* C15 HfFe2 (Fd-3m): DFT-r2SCAN maximum local magnetic moment 2.46 Bohr magnetons, saturation magnetization 0.99 T, magnitude of the spin polarisation of the Fermi-level density of states 5 %, E(lowest non-FM order) − E(FM) 174 meV per magnetic atom [observed: saturation moment per atom = 1.12 μB (4.2 K, saturation magnetization)]
* LaBi4Fe5O15 (P1): r²SCAN+U maximum local magnetic moment 3.92 Bohr magnetons, saturation magnetization 0.00 T, E(lowest non-FM order) − E(FM) -220 meV per magnetic atom
* MnVSbO6 (Pbcn): r²SCAN+U (remark: the magnetic order is undecided) maximum local magnetic moment 4.14 Bohr magnetons, saturation magnetization 0.59 T, E(lowest non-FM order) − E(FM) 0.0 meV per magnetic atom
* layered perovskite Sr2RuO4 (I4/mmm): DFT-r2SCAN (remark: the magnetic order is undecided) maximum local magnetic moment 1.09 Bohr magnetons, saturation magnetization 0.24 T, magnitude of the spin polarisation of the Fermi-level density of states 99 %, E(lowest non-FM order) − E(FM) 3 meV per magnetic atom
* Fe2TiIn (Fm-3m): revTPSS maximum local magnetic moment 0.66 Bohr magnetons, saturation magnetization 0.19 T, magnitude of the spin polarisation of the Fermi-level density of states 85 %, E(lowest non-FM order) − E(FM) 17 meV per magnetic atom
* L21 Fe2CrAl: DFT-r2SCAN maximum local magnetic moment 2.40 Bohr magnetons, saturation magnetization 0.00 T, magnitude of the spin polarisation of the Fermi-level density of states 0.00 % [observed: saturation moment per atom = 0.3952 μB (2 K, SQUID)]
* ScGa (Cmcm): DFT-r2SCAN (remark: the magnetic order is undecided) maximum local magnetic moment 0.09 Bohr magnetons, saturation magnetization 0.05 T, magnitude of the spin polarisation of the Fermi-level density of states 23 %, E(lowest non-FM order) − E(FM) 1 meV per magnetic atom
* Hf3Ir (I-42m): DFT-r2SCAN (remark: the magnetic order is undecided) maximum local magnetic moment 0.09 Bohr magnetons, saturation magnetization 0.03 T, magnitude of the spin polarisation of the Fermi-level density of states 6 %, E(lowest non-FM order) − E(FM) 3 meV per magnetic atom